When Ti4CoAu8Al3 (space group P4/mmm) (at 8 GPa) is calculated with r²SCAN+rVV10, the N(E) within ~0.4 eV of EF is 0.573 states/eV per atom, the degree of spin polarisation around EF is -1.82 % and the highest spin moment of any atom is 1.991 μ_B.
We ran PBEsol on Hf4GaSe8 (space group F-43m, no. 216) and found that its N(E) within ~0.4 eV of EF is 0.423 states/eV per atom, its polycrystalline shear modulus in the Voigt-Reuss-Hill approximation is 25.92 GPa, its isotropic Young's modulus in the Voigt–Reuss–Hill (VRH) scheme is 67.76 GPa, its C11 is 91.90 GPa, its C12 is 41.81 GPa and its C44 is 26.53 GPa.
When TaWS2Te2 (space group P3m1, no. 156) is calculated with LDA, the N(E) within ~0.4 eV of EF is 0.499 states/eV per atom.
We ran PBEsol on Zr3Co8In (space group P3m1, no. 156) (NSP calculation) and found that its N(E) within ~0.4 eV of EF is 1.331 states/eV per atom and its E − E(FM start) is 16.52 meV per Co atom.
We ran r2SCAN on YInRu2O7 (space group Imma) (remark: not the ground state) and found that its N(E) within ~0.4 eV of EF is 0.237 states/eV per atom, its degree of spin polarisation around EF is -95.07 %, its polycrystalline shear modulus in the Voigt-Reuss-Hill approximation is 90.90 GPa, its isotropic Young's modulus in the Voigt–Reuss–Hill (VRH) scheme is 238.1 GPa, its highest spin moment of any atom is 1.345 μ_B and its polycrystalline Poisson's ratio ν (Hill average) is 0.310.
When Ti6C3S2 (space group C2/m, no. 12) (+2% equibiaxial strain in (100), other strain components zero) is calculated with PBEsol, the N(E) within ~0.4 eV of EF is 0.526 states/eV per atom, the E(ε) − E(0) is 11.16 meV per atom and the average in-plane normal stress (+ tensile, − compressive) is 6.688 GPa.
We ran LDA (VWN) on Ga6PSb5 (space group Pmmm, no. 47) and found that its N(E) within ~0.4 eV of EF is 0.487 states/eV per atom.
We ran PBEsol on UPd2Ga2 (space group I4/mmm, no. 139) and found that its N(E) within ~0.4 eV of EF is 1.631 states/eV per atom and its highest spin moment of any atom is 2.361 μ_B.
When Pt6In8Si (space group R-3) is calculated with LDA, the N(E) within ~0.4 eV of EF is 0.269 states/eV per atom.
We ran rVV10 on MnNb2S4Se2 (space group P3m1, no. 156) (ferromagnetic (10-10) planes stacked antiferromagnetically) and found that its N(E) within ~0.4 eV of EF is 0.559 states/eV per atom, its highest spin moment of any atom is 2.530 μ_B and its ΔE vs. FM start is -172.0 meV per Mn atom.
When ordered Hf0.25Ti0.75Se2 (space group C2/m, no. 12) (+1.5% isotropic strain within the (001) plane) is calculated with TPSS (remark: doubtful: the average over energy may be far from the value at the Fermi level itself, and can even change the other way), the N(E) within ~0.4 eV of EF is 0.274 states/eV per atom.
When GaIn5N3Sb3 (space group Pmm2) is calculated with PBEsol, the N(E) within ~0.4 eV of EF is 0.253 states/eV per atom.
We ran PBEsol on Pt3Ni5 (space group R3m, no. 160) (NSP calculation) and found that its N(E) within ~0.4 eV of EF is 2.113 states/eV per atom and its total energy relative to the FM-initialised calculation is 47.29 meV per Ni atom.
We ran OFR2 on AgCuHgGeSe4 (space group Ama2) (+2.4% uniaxial strain along [100]) and found that its N(E) within ~0.4 eV of EF is 0.441 states/eV per atom.
We ran PBEsol on VIrGe (space group P-42m, no. 111) and found that its N(E) within ~0.4 eV of EF is 0.461 states/eV per atom, its polycrystalline shear modulus in the Voigt-Reuss-Hill approximation is 65.29 GPa, its isotropic Young's modulus in the Voigt–Reuss–Hill (VRH) scheme is 176.2 GPa, its C11 is 269.8 GPa, its C12 is 167.0 GPa and its C13 is 156.8 GPa.
We ran r2SCAN on Ga7P2N4Sb (space group R3m, no. 160) and found that its N(E) within ~0.4 eV of EF is 0.110 states/eV per atom.
When Au8Cd3 (space group C2/m, no. 12) is calculated with TM, the N(E) within ~0.4 eV of EF is 0.285 states/eV per atom.
When TiCu2Al (space group P4/mmm, no. 123) (ordered, space group P4/mmm, 67% unlike pairs) is calculated with r2SCAN, the N(E) within ~0.4 eV of EF is 0.766 states/eV per atom and the energy per atom referenced to the Fm-3m atomic arrangement is 146.9 meV per atom.
We ran HSE06 on Y6As2P3Te (space group C2/m) and found that its N(E) within ~0.4 eV of EF is 0.172 states/eV per atom.
We ran OFR2 on Fe3Co2Pt6Ni (space group Amm2, no. 38) and found that its N(E) within ~0.4 eV of EF is 0.872 states/eV per atom, its degree of spin polarisation around EF is -43.73 % and its highest spin moment of any atom is 3.062 μ_B.
When MgScRhPt (space group F-43m, no. 216) is calculated with LAK, the N(E) within ~0.4 eV of EF is 0.462 states/eV per atom.
We ran rev-vdW-DF2 on Os3O6Br5Cl (space group Fmm2, no. 42) and found that its N(E) within ~0.4 eV of EF is 0.684 states/eV per atom.
When Ba3SrFe2S9 (space group P3m1, no. 156) is calculated with r²SCAN+SOC (remark: not the ground state), the N(E) within ~0.4 eV of EF is 0.593 states/eV per atom, the highest spin moment of any atom is 2.950 μ_B and the maximum magnitude of the site-projected orbital moment is 0.035 μ_B.
When ordered Ga0.625Al0.375Bi (space group Amm2, no. 38) is calculated with BLYP, the N(E) within ~0.4 eV of EF is 0.085 states/eV per atom.
When Sr2CuFeO3S (space group P4/nmm, no. 129) is calculated with r2SCAN, the N(E) within ~0.4 eV of EF is 0.166 states/eV per atom, the degree of spin polarisation around EF is -68.25 % and the highest spin moment of any atom is 3.847 μ_B. Experimentally, it has an ordered moment of 3.42 μB (for Fe, 1.5 K, neutron powder diffraction).
We ran rVV10 on HfZrVS6 (space group Cm, no. 8) (ferromagnetic (010) planes stacked antiferromagnetically) and found that its N(E) within ~0.4 eV of EF is 0.426 states/eV per atom, its highest spin moment of any atom is 1.050 μ_B and its ΔE with respect to the FM-initialized state is 6.37 meV per V atom.
We ran r2SCAN on Ni2CoCuIn8 (space group P422) and found that its N(E) within ~0.4 eV of EF is 0.543 states/eV per atom, its polycrystalline shear modulus in the Voigt-Reuss-Hill approximation is 24.54 GPa, its isotropic Young's modulus in the Voigt–Reuss–Hill (VRH) scheme is 66.80 GPa, its C11 is 127.9 GPa, its C12 is 73.92 GPa and its C13 is 65.17 GPa.
When NpAs2 (space group Cmce, no. 64) is calculated with PBEsol, the N(E) within ~0.4 eV of EF is 1.917 states/eV per atom, the degree of spin polarisation around EF is 84.72 % and the highest spin moment of any atom is 3.241 μ_B. In the lab, NpAs2 (P4/nmm) shows an ordered moment of 1.45 μB (single crystal, for Np, ferromagnetic phase below 18 K, moments along c, neutron diffraction).
When HfRuGe (space group Pnma, no. 62) is calculated with optB88-vdW, the N(E) within ~0.4 eV of EF is 0.438 states/eV per atom.
When AuZnAs (space group P4/nmm, no. 129) is calculated with HSE06 (remark: doubtful), the N(E) within ~0.4 eV of EF is 0.333 states/eV per atom.
When CoRu5Sn6 (space group C2/m, no. 12) (+2.4% isotropic strain within the (001) plane) is calculated with HSE06, the N(E) within ~0.4 eV of EF is 0.328 states/eV per atom, the degree of spin polarisation around EF is -26.63 % and the highest spin moment of any atom is 2.006 μ_B.
When Fe6In2SnSb (space group P-6m2, no. 187) (ferromagnetic (11-20) planes stacked antiferromagnetically) is calculated with PBEsol, the N(E) within ~0.4 eV of EF is 1.185 states/eV per atom, the highest spin moment of any atom is 2.391 μ_B and the E − EFM (reference started ferromagnetic) is 108.6 meV per Fe atom.